1. Ag2GeS3 (#36), B_Ge center, on 1 of 6 sublattice sites: PBEsol substitution energy E_sub 0.4 eV
2. TiRhCu2 (#123), neutral Rh_Ti center, 32-atom supercell: r2SCAN average outward displacement of the defect's nearest neighbors 0.003 Å, maximum host-atom displacement Δr_max 0.074 Å
3. Na2TiF6 (#162), neutral v_Na center, 27-atom supercell: HSE06 calculated max. energy gap near EF 6.051 eV, calculated energy gap between occupied and unoccupied states 0.000 eV, net spin magnetisation per cell 1 Bohr magnetons, maximum site-projected spin moment 0.169 Bohr magnetons
4. Fe2Co4CGe2 (101) (#139), 8.3 Å slab: r2SCAN average DOS within approximately ±0.2 eV of the Fermi level 0.763 states/eV per atom, DOS spin polarization near EF -30.74 %, maximum site-projected spin moment 2.592 Bohr magnetons
5. Sc2NiIn (110) (#123), 4.5 Å slab: HSE06 calculated band-gap energy 0.0 eV
6. K2SrCr2O8 (#166), neutral v_O center (2-fold site), 52-atom supercell: HSE06 net spin magnetisation per cell 2 Bohr magnetons, maximum site-projected spin moment 1.923 Bohr magnetons
7. Y3Cu2Al (#123): PBEsol mean atomic volume 21 Å³/atom
8. delafossite CuInO2, Nb_In center, Nb doping level: 25%: r²SCAN+rVV10 (remark: doubtful: the moment doesn't fit the electron count, so bands are partly filled on this k-mesh) net spin magnetisation per cell 1.703 Bohr magnetons, maximum site-projected spin moment 1.191 Bohr magnetons
9. LaBiO2Se (010) (#11), 4.1 Å slab: PBEsol+D3 valence band maximum below the vacuum level 4.6 eV
10. SrCaCu2O4 (#139): PBEsol polycrystalline transverse sound velocity 3.658 km/s, Debye temperature (elastic) 524.2 K
11. NiPS (Pca21), neutral Ni vacancy, 24-atom cell: HSE12s average DOS within approximately ±0.4 eV of the Fermi level 0.333 states/eV per atom
12. NbWO4 (#109): HISS average DOS within approximately ±0.4 eV of the Fermi level 0.270 states/eV per atom
13. AgSn5Sb4 (100) (#139), 12.0 Å slab: r2SCAN average DOS within approximately ±0.2 eV of the Fermi level 0.372 states/eV per atom
14. Cs2CuBrCl6 (100) (#139), 15.0 Å slab: PBEsol surface formation energy 0.1 J/m^2
15. Ti4W4C5 (R3m), O substituting for C (site 2 of 3), 1 in 10: r2SCAN average DOS within approximately ±0.4 eV of the Fermi level 0.480 states/eV per atom
16. In2NAs (#26): PBEsol average DOS within approximately ±0.4 eV of the Fermi level 0.094 states/eV per atom
17. SrCaIrGaO6 (#8): r2SCAN crystallographic density Dx 6.883 g/cm³, avg. NN distance rNN 2.055 Å, lattice parameter a 9.488 Å, length of lattice vector b 5.476 Å, unit cell dimension c 5.549 Å, conventional unit cell angle β 125.6 °
18. MgSn7O8 (#38): SevenNet-0+D3(BJ) (machine-learned potential) ΔHf -1.5 eV per atom
19. Mg2PdZn5 (#139), Cu_Mg center, on 1 of 8 sublattice sites: PBEsol (remark: doubtful: the k-mesh, or the interpolation on it, may be too coarse) substitution energy E_sub 0.1 eV
20. LaLuO3 (#156): r2SCAN mean atomic volume 15 Å³/atom
21. CdS (#136): r²SCAN+SOC calculated band-gap energy 1.7 eV; vs observed: CdS (P63mc): band gap 2.42 eV
22. ScVP2O8 (C2/m), neutral O vacancy (site 3 of 3), 36-atom cell, from the pure elements: r²SCAN+D3(BJ) defect formation energy 5.6 eV
23. CaY2ZrAs4 (P2/m): PBEsol average DOS within approximately ±0.4 eV of the Fermi level 0.182 states/eV per atom
24. MoRuGe, slab cut parallel to the (11-20) plane, thickness t ≈ 8 Å (ordered-cell indices), W substitution at the outermost Ru sites: PBEsol vacuum work function 4.7 eV
25. Ti12Cu3Ni (#139): r2SCAN mean atomic volume 16 Å³/atom
26. Sn2S3Se (Cm): r²SCAN+D3(BJ) mean atomic volume 24 Å³/atom
27. chalcopyrite AgInS2 (#122), P_In center, on 1 of 8 sublattice sites: HSE06 (remark: doubtful: it includes the strain energy of another functional's geometry) substitution energy E_sub 3.1 eV
28. RbKSb2S4 (C2), (100) surface, 19.0 Å film: r²SCAN+D3(BJ) conduction band minimum below the vacuum level 3.0 eV
29. Pd2Au3Sn2 (100) (#12), 4.6 Å slab: r2SCAN surface formation energy 1.0 J/m^2
30. RuAl2 (#139), Zr_Ru center, on 1 of 9 sublattice sites: r2SCAN substitution energy E_sub 3.6 eV
31. Cu6Zn (#148), Li_Zn center, on 1 of 4 sublattice sites: LDA (remark: doubtful: it includes the strain energy of another functional's geometry) substitution energy E_sub 0.2 eV
32. Li4Si2SeS5 (#8): PBEsol hole effective mass (harmonic mean over directions) 1.470 m_0, arithmetic mean of the Voigt and Reuss shear moduli 15.85 GPa, Hill Young's modulus EH 41.66 GPa, maximum zone-centre vibrational frequency of the computational cell 580.7 cm-1, ΔH_mix relative to Li2SiS3 (Cmc21) and Li2SiSe3 (Cmc21) 1.089 meV atom⁻¹, Poisson's ratio (Voigt–Reuss–Hill average) 0.314